First-principles data

Within DFT-PBEsol, Si5Ge3 in P-43m (-1.5% axial strain in the [110] direction) is found to have a volume of 20.9 Å³/atom.
Within DFT (LDA), InBNAs in P3m1 is found to have a volume of 15.7 Å³/atom.
Li2VNbO6 in Fm-3m was studied in DFT-PBEsol, where its volume equals 11.0 Å³/atom.
HfSnSe4 in R-3m was studied in DFT-PBE, where its volume equals 25.3 Å³/atom.
cubic Na3Bi was studied in DFT-r2SCAN, where its volume equals 27.5 Å³/atom.
Within SevenNet-0+D3(BJ) (machine-learned potential), AuBr in P42/ncm (biaxial ε∥ = +0.8%, (001) plane) is found to have a volume of 27.4 Å³/atom. Measurements on unstrained AuBr (P42/ncm) find a volume of 28.02 Å³/atom (diffraction).
Within DFT-PBE, TiTaC2 in R-3m is found to have a volume of 10.7 Å³/atom.
CsMn2P2 in I4/mmm (+0.8% biaxial strain in the (001) plane) was studied in MACE-MPA-0 (machine-learned potential), where its volume equals 21.7 Å³/atom. Experimentally, unstrained CsMn2P2 (I4/mmm) has a volume of 23.87 Å³/atom (diffraction).